First-principles data

Ba2B6O13H4 (P21)
functional: r2SCAN0
theoretical bandgap energy: 8.4 eV

Sr2CaWO6 (P21/c), on the r2SCAN structure
functional: an optimally tuned hybrid with spin-orbit coupling
theoretical bandgap energy: 5.3 eV
experiment: band gap = 3.51 eV (double perovskite, powder, optical gap quoted from earlier work)

PtSe2 (P-3m1)
functional: hybrid DFT (HSE06)
remark: it relaxed far from the starting structure
theoretical bandgap energy: 1.5 eV
experiment: PtSe2 (1T, P-3m1): band gap = 0.62 eV (film, bilayer, scanning tunneling spectroscopy)

Eu3Fe5O12 (Ia-3d)
functional: HSE06+D3
theoretical bandgap energy: 2.9 eV

roquesite (InCuS2)
functional: HSEsol
theoretical bandgap energy: 1.3 eV
experiment: band gap = 1.5 eV (tetragonal, direct)

MoCeO4Cl (Pc)
functional: B3LYP
theoretical bandgap energy: 3.3 eV

Ni3TeO6 (R3)
functional: HSE06, corrected for spin-orbit coupling
theoretical bandgap energy: 3.5 eV
experiment: optical gap = 2.6 eV (roughly, the onset of strong interband transitions, at 4.2 and 300 K, from optical transmittance, on a single crystal)

sulvanite NbCu3Se4 (P-43m), on the r2SCAN structure
functional: an optimally tuned hybrid with spin-orbit coupling
theoretical bandgap energy: 2.5 eV
experiment: band gap = 2.14 eV (powder, optical absorption)

VYO4 (I41/amd)
functional: HSE06+D3
theoretical bandgap energy: 4.6 eV
experiment: optical gap = 3.7 eV (powder, 295 K, inflection point of the photoluminescence excitation edge)

δ-Y2S3 (P21/m), on the r2SCAN structure
functional: LC-ωPBE
theoretical bandgap energy: 7.2 eV
experiment: band gap = 2.58 eV (monoclinic)

Al2Fe3Si3O12 garnet
functional: B3LYP
theoretical bandgap energy: 3.7 eV

Ba2BiInSe5 (Cmc21)
functional: optB86b-vdW
theoretical bandgap energy: 1.0 eV
experiment: optical gap = 1.4 eV (powder, 298 K, diffuse reflectance)

chalcopyrite InAgS2, on the r2SCAN structure
functional: DD-RSH-CAM with spin-orbit coupling
theoretical bandgap energy: 1.9 eV
experiment: band gap = 1.87 eV (chalcopyrite, direct)

Rb2TeI6 (Fm-3m), on the r2SCAN+rVV10 structure
functional: hybrid DFT (HSE06)
theoretical bandgap energy: 1.7 eV
experiment: Rb2TeI6 (P4/mnc): optical gap = 1.43 eV (optical)

CoHoO3 (Pnma), on the r2SCAN+U structure
functional: DD-RSH-CAM
remark: 4f levels left out
theoretical bandgap energy: 4.6 eV

In2Na2SiS6 (Cc), on the r2SCAN structure
functional: hybrid DFT (HSE06)
theoretical bandgap energy: 3.5 eV
experiment: band gap = 3.27 eV (monoclinic)

NaCl-type KBr
functional: SCAN
theoretical bandgap energy: 5.1 eV
experiment: band gap = 7.4 eV

VNa3B6O13 (P212121), on the r2SCAN structure
functional: CAM-B3LYP
theoretical bandgap energy: 8.4 eV

rocksalt VN (Fm-3m)
functional: PBE+D3
theoretical bandgap energy: 0.0 eV
experiment: band gap = 0 eV (NaCl type, a metal, no gap)

SnCs2I6 (Fm-3m)
functional: optB88-vdW
theoretical bandgap energy: 0.0 eV

epsilon-TeI4, on the r2SCAN+rVV10 structure
functional: PBE0
theoretical bandgap energy: 2.9 eV

Ga4SnSe7 (Pc), on the r2SCAN+rVV10 structure
functional: evGW0
theoretical bandgap energy: 3.1 eV
experiment: band gap = 2.55 eV (monoclinic, single crystal)

h-InYO3
functional: r2SCAN0
theoretical bandgap energy: 4.7 eV
experiment: band gap = 3.8 eV (powder, diffuse reflectance edge)

OsO2 (P42/mnm)
functional: r2SCANh
theoretical bandgap energy: 0.2 eV